DFT results

DFT-r2SCAN run on B1 LaS finished: volume = 26 Å³/atom [lab value: volume 25.08 Å³/atom (diffraction)]
LAK run on B2 ZrRu in Pm-3m finished: volume = 18 Å³/atom [lab value: volume 17.16 Å³/atom (diffraction)]
DFT-PBE run on rhombohedral Al4C3 in R-3m, No. 166, 10 GPa finished: volume = 11 Å³/atom [lab value: Al4C3 (R-3m) at ambient pressure: volume 11.42 Å³/atom (diffraction)]
vdW-DF-cx run on δ-TiCu in P4/mmm finished: volume = 14 Å³/atom [lab value: volume 14.08 Å³/atom (diffraction)]
vdW-DF2 run on bcc Na, biaxially strained by +1% in the (110) plane finished: volume = 36 Å³/atom [lab value: unstrained Na (Im-3m): volume 39.49 Å³/atom (293 K, diffraction)]
DFT-PBEsol run on ordered Mo0.5W0.5C in Pmc2_1, No. 26, (2,2) superlattice finished: volume = 10 Å³/atom
rSCAN run on Al2AsSb in P-4m2, -2% biaxial strain in the (001) plane finished: volume = 25 Å³/atom
DFT-PBE run on Li2HCl in P4/mmm, No. 123 finished: volume = 14 Å³/atom
PET-OMAD-S (machine-learned potential) run on Ni2Ga3 in P-3m1, No. 164, biaxially strained by +1% in the (0001) plane finished: volume = 14 Å³/atom [lab value: unstrained Ni2Ga3 (P-3m1): volume 13.89 Å³/atom (diffraction)]
PET-OMAD-S (machine-learned potential) run on CaSn in Cmcm, No. 63 finished: volume = 29 Å³/atom
DFT-PBEsol run on VSe in P6_3/mmc, No. 194 (remark: not the ground state) finished: volume = 17 Å³/atom [lab value: volume 16.59 Å³/atom (diffraction)]
PET-OMAD-S (machine-learned potential) run on B2 ScCu in Pm-3m, No. 221 finished: volume = 17 Å³/atom [lab value: volume 17.26 Å³/atom (diffraction)]
DFT-PBE run on ZrSiC2 in R3m, No. 160 finished: volume = 14 Å³/atom
RPBE run on Cu3Au-type PtCu3, +1.2% [001] uniaxial strain finished: volume = 13 Å³/atom
GFN1-xTB (tight binding) run on BN in Fmm2, -1% biaxial strain in the (010) plane finished: volume = 9 Å³/atom [lab value: unstrained BN (F-43m): volume 5.91 Å³/atom (diffraction)]
DFT-PBEsol run on Ba in Im-3m finished: volume = 58 Å³/atom [lab value: volume 63.44 Å³/atom (300 K, diffraction)]
Tersoff (force field) run on GaAs, biaxially strained by -1% in the (001) plane finished: volume = 22 Å³/atom [lab value: unstrained GaAs (F-43m): volume 22.59 Å³/atom (diffraction)]
DFT-r2SCAN run on Pd, biaxially strained by +0.75% in the (001) plane finished: volume = 15 Å³/atom [lab value: unstrained Pd (Fm-3m): volume 14.71 Å³/atom (diffraction)]
PET-OMat-S (machine-learned potential) run on SrLi in Pm-3m, No. 221 finished: volume = 38 Å³/atom
DFT-PBEsol run on LiScS2 in R-3m, No. 166, 2 GPa finished: volume = 17 Å³/atom
DFT-PBEsol run on B2 ScPt finished: volume = 17 Å³/atom [lab value: volume 17.45 Å³/atom (diffraction)]
DFT-PBEsol run on hcp Os, biaxially strained by +0.8% in the (0001) plane finished: volume = 14 Å³/atom [lab value: unstrained Os (P63/mmc): volume 13.99 Å³/atom (diffraction)]
DFT-PBEsol run on LuBSe3 in R-3c, No. 167 finished: volume = 24 Å³/atom
rev-vdW-DF2 run on fluorite CeO2 finished: volume = 14 Å³/atom [lab value: volume 13.20 Å³/atom (diffraction)]